First-principles data

Task: estimate the revPBE result for tetragonal uranium diarsenide in P4/nmm (remark: in its own antiferromagnetic order).
Answer: magnetic moment 0.00 μ_B/atom

Task: estimate the BEEF-vdW, with its ensemble's spread result for Heusler Ru2MnSi in Fm-3m.
Answer: E_f -0.49 eV per atom

Q: What does HSE06 hybrid DFT give for rock-salt calcium selenide?
A: The ω_max(Γ) with LO-TO splitting is 263 cm^-1 and the ωLO(Γ) is 263 cm^-1.
In the lab, it shows a zone-centre LO phonon of 220 cm⁻¹.

Q: What does revPBE give for tetragonal terbium phosphate in I41/amd (remark: of the electrons alone, at long wavelengths)?
A: The index of refraction (n) is 1.81 and the n_max − n_min is 0.125.
In experiments on TbPO4 (I41/amd), the refractive index is 1.866 (at 589 nm, along c).

Task: estimate the DFT-LDA result for Heusler Pd2ZrAl in Fm-3m.
Answer: length of lattice vector a 6.332 Å
When it is measured, a = 6.39 Å (L2_1, polycrystal, powder XRD Rietveld).

Task: estimate the PBE0 result for zero-dimensional perovskite tetracesium lead hexabromide (remark: without LO-TO splitting).
Answer: highest-frequency Γ mode without LO–TO splitting 120 cm^-1
Experiment gives Cs4PbBr6 (R-3c) a highest zone-centre phonon of 126 cm⁻¹ (film, Raman spectroscopy).

Q: What does PET-OMat (a learned potential that was trained on PBE), at its own relaxed structure and not DFT's give for Heusler Rh2MnSn?
A: The atomic volume is 15.6 Å³ per atom.
Experiment gives it a volume of 15.27 Å³/atom (diffraction).

Task: estimate the revTPSS result for lacunar spinel GaMo4S8 in F-43m.
Answer: E_f -0.79 eV per atom